DFT results

PET-OMat-S (machine-learned potential) run on trigonal As6Ga5In [P3m1] finished: V/N = 24.8 Å3/atom
WC run on 3R-CuInO2 finished: V/N = 13.8 Å3/atom; vs experimental value: volume 13.60 Å³/atom (diffraction)
rigid-ion Morse (force field) run on wurtzite MgO [P63mc], -0.8% uniaxial strain along [11-20] finished: V/N = 12.1 Å3/atom; vs experimental value: unstrained MgO (Fm-3m): volume 9.34 Å³/atom (diffraction)
PBE run on β-tridymite SiO2 [P63/mmc] finished: V/N = 17.3 Å3/atom; vs experimental value: volume 15.23 Å³/atom (diffraction)
PBE+D3(BJ) run on tetragonal O2SnZn [P4mm] finished: V/N = 16.8 Å3/atom
PBE run on orthorhombic ordered Sn0.5Ge0.25Si0.25O2 [Cmm2], +2% biaxial strain in the (001) plane finished: V/N = 11.0 Å3/atom
PET-OMAD-S+D3(BJ) (machine-learned potential) run on trigonal ordered W0.75Mo0.25S0.5Se1.5 [P3m1], -2% uniaxial strain along [1-100] finished: V/N = 18.0 Å3/atom
PBEsol run on Ta [Fm-3m] finished: V/N = 18.2 Å3/atom; vs experimental value: Ta (P-421m): volume 18.41 Å³/atom (diffraction)
optB88-vdW run on trigonal AgBiFN [P3m1] finished: V/N = 19.5 Å3/atom
MACE-MPA-0 (machine-learned potential) run on tetragonal O5WZr [I4mm], at 5 GPa finished: V/N = 19.0 Å3/atom
PBEsol run on cubic ordered Ba0.5Sr0.5TiO3 [Fm-3m] finished: V/N = 12.3 Å3/atom
PW91 run on hexagonal Si2Sn [P6/mmm] finished: V/N = 20.6 Å3/atom